Computed values

r²SCAN gives Ti2Nb3N5 [No. 187] (+1.6% biaxial strain in the (0001) plane) a volume of 10.9 Å³ per atom. GGA-PBE gives CsLiAu2 [P4/mmm] (at 2 GPa) a volume of 24.7 Å³ per atom. LDA gives Sn2SSe [R-3m] a volume of 24.4 Å³ per atom. MACE-MPA-0 (machine-learned potential) predicts that VMoN2 [No. 156] has a volume of 9.5 Å³ per atom. PET-OMat-S+D3(BJ) (machine-learned potential) predicts that Pb3ZrTi2O9 [No. 25] (-4.5% biaxial strain in the (010) plane) has a volume of 12.8 Å³ per atom. GGA-PBE predicts that Ru [Im-3m] has a volume of 14.3 Å³ per atom. As measured, Ru (P63/mmc) has a volume of 13.57 Å³/atom (diffraction). GGA-PBEsol predicts that SrAg2Si2 [No. 139] has a volume of 19.5 Å³ per atom. Measurements on it find a volume of 20.11 Å³/atom (diffraction). PET-OMat-S (machine-learned potential) gives InAlAsP [No. 31] a volume of 24.9 Å³ per atom.